BiNa3Se4 in I-43m, #217, neutral point defect Se_Bi, relative to the pure elements, supercell of 32 atoms by PET-OMat-S+D3(BJ) (machine-learned potential) → defect formation energy 1.13 eV
In4PAsSb2 in I-4, #82 by DFT (r2SCAN) → lattice constant a 6.321 Å, lattice constant c 12.37 Å
GaInN2 in I-42d, #122 by DFT (LDA) → theoretical widest gap near the Fermi level 0.462 eV, theoretical gap between filled and empty levels 0.462 eV [experiment: In0.5Ga0.5N (alloy, wurtzite, P63mc): band gap = 1.75 eV (film, 295 K, optical absorption)]
HfSeTe, neutral point defect Te_Se in a sheet, supercell of 48 atoms by DFT (r2SCAN) → theoretical gap between filled and empty levels 0.000 eV
reidite (ZrSiO4), neutral point defect v_Zr, supercell of 24 atoms by LAK → net spin moment of the cell 4 μB, largest spin moment on one atom 0.886 μB
MoWSe3Te in Imm2, #44, neutral point defect v_Mo, relative to the pure elements, supercell of 24 atoms by PBE+D3(BJ) → defect formation energy 4.94 eV
GaInAs2(11-20) slab in P3m1, #156, 6.3 Å thin film by r2SCAN+D4 (remark: doubtful: it includes the strain energy of another functional's geometry) → surface energy 0.65 J/m²
Pt2GeSi(010) slab in Pmc21, #26, 18.3 Å thin film by r2SCAN+SOC → theoretical band gap 0.00 eV
MoNb(110) slab in Pm-3m, #221, 6.8 Å thin film by RPBE → density of states within about 0.2 eV of the Fermi level 1.169 states/eV per atom
CdGeBr6 in R3, #146, freestanding sheet, 1-layer by PBE+D3(BJ) → electron affinity 5.45 eV
TaBiO4(110) slab in I41/amd, #141, 10.5 Å thin film by DFT-PBEsol → mean distance to the nearest neighbour 1.922 Å, distance between the film's outermost nuclei 9.835 Å, shortest distance between two atoms 1.831 Å
SnTiSe2Te2 in Pm, #6, freestanding sheet, 1-layer by rev-vdW-DF2 → energy of formation -0.45 eV per atom